Computed values

GaN was studied in GW (G0W0@PBE), where its theoretical VBM–CBM gap equals 2.74 eV. In the lab, it shows a band gap of 3.4 eV (wurtzite, optical).